Simulation summary

Crystal	Symmetry	Case	observed	Functional	Remark	Result
CdZn4S4Te	No. 160	-	-	PBEsol+D3(BJ)	-	volume per atom 21.5 Å³ per atom
NbWSi	No. 189	-	-	PET-OMat-S (machine-learned potential)	-	bulk modulus B_0 222 GPa
2H-gallium phosphide	-	(10-10) biaxial strain, ε_∥ = +2%, ε_⊥ = 0	GaP (P63mc): band gap 2.19 eV (nanostructure, film, 10 K, photoluminescence excitation)	DFT-PBEsol	-	theoretical energy band gap 1.20 eV
ordered Sn0.75Si0.25O2	No. 65	-	-	GLLB-SC	-	average electron effective mass 0.27 mₑ
LaCu4Ni	Cmmm	-3% biaxial strain in the (001) plane, other dimensions held	-	DFT-PBEsol	-	D(E) averaged from about 0.2 eV below to about 0.2 eV above E_F 0.519 states/eV per atom; strain energy per atom 25.91 meV per atom; average in-plane stress (tensile positive) -9.741 GPa
Sc2Se2Te	-	nanosheet, strained +2.4% along both in-plane axes	-	PBE+SOC	-	average electron effective mass 0.96 mₑ
iron vanadate	No. 65	-	FeVO4 (P-1): ordered moment 4.51 μB (for Fe, the largest of three sites, along the ellipse's major axis, at 2 K, by neutron diffraction)	LAK	-	D(E) averaged from about 0.2 eV below to about 0.2 eV above E_F 0.360 states/eV per atom; spin polarization P close to the Fermi level -18.43 %; highest spin moment of any atom 1.599 μ_B
GaAl3P2As2	No. 25	-	-	RPBE+D3	-	theoretical E_g^dir 1.581 eV
theta-alumina	No. 12	uniaxial strain ε = -1% along [001]	-	DFT-PBEsol	-	average electron effective mass 0.37 mₑ
NiFe	No. 99	P4mm before relaxation	Fe0.5Ni0.5 (alloy, Fm-3m): ordered moment 2.54 μB (single crystal, for Fe, 300 K, disordered, neutron scattering)	optB88-vdW	-	D(E) averaged from about 0.2 eV below to about 0.2 eV above E_F 0.779 states/eV per atom; spin polarization P close to the Fermi level -42.80 %; highest spin moment of any atom 2.612 μ_B
MoIr	No. 187	-	MoIr (Pmma): volume 14.64 Å³/atom (diffraction)	SevenNet-l3i5 (machine-learned potential)	-	volume per atom 15.1 Å³ per atom
ordered AlP0.5As0.5	No. 6	uniaxial strain ε = +0.8% along [010]	-	DFT-PBE	-	low-frequency dielectric constant 11.0
LaAl2N3	No. 164	-	-	DFT-PBEsol	-	D(E) averaged from about 0.2 eV below to about 0.2 eV above E_F 0.251 states/eV per atom; Hill shear modulus 72.65 GPa; E_VRH 191.0 GPa; elastic tensor component C11 241.5 GPa; elastic tensor component C12 112.3 GPa; elastic tensor component C13 108.4 GPa
PbTi2SnO6	No. 123	-	-	SevenNet-0 (machine-learned potential)	-	minimum optical phonon frequency ω_min at the Γ point (imaginary modes negative) -201.1 cm-1
Ca3S2Se	P-6m2	-	-	HSE06@PBE	-	theoretical E_g^dir 3.697 eV
beta-Ge3N4	P63/m	-	Ge3N4 (phase not stated): formation enthalpy -65.27 kJ/mol (298 K)	DFT-PBEsol	doubtful	formation energy -0.14 eV atom⁻¹
cesium silver indium chloride double perovskite	-	-	volume 28.68 Å³/atom (213 K, diffraction)	DFT-PBEsol	-	volume per atom 27.9 Å³ per atom
InBNSb	No. 187	-	-	DFT (LDA)	-	theoretical energy band gap 0.00 eV
HfMoTi2O8	Cmmm	-	-	DFT-PBEsol	-	total magnetic moment per atom 0.17 μ_B/atom
sulfur	No. 152	-	-	WC	-	theoretical E_g^dir 1.753 eV
PbHgSSe	No. 160	at 3 GPa	-	rev-vdW-DF2	-	unit cell dimension a 4.153 angstrom; c lattice constant 24.06 angstrom; calculated density 7.191 g cm⁻³; mean nearest-neighbour (NN) spacing 2.646 angstrom; minimum first-shell coordination distance d_min of Hg 2.511 angstrom; largest Hg–ligand distance in the first coordination shell 2.723 angstrom
ordered GaTe0.5Se0.5	No. 160	-	GaTe0.5Se0.5 (alloy, monoclinic, C2/m): band gap 1.8 eV (nanostructure, photoluminescence)	PBE0@PBE	doubtful: the step to a band edge, which was taken from another method's bands, may not hold here	theoretical energy band gap 1.10 eV
PbZrO3	Amm2	-1.5% biaxial strain in the (100) plane	-	HSE06@PBE	-	theoretical E_g^dir 3.848 eV
Sr2TiSnO6	No. 87	-	-	optB88-vdW	-	average electron effective mass 0.55 mₑ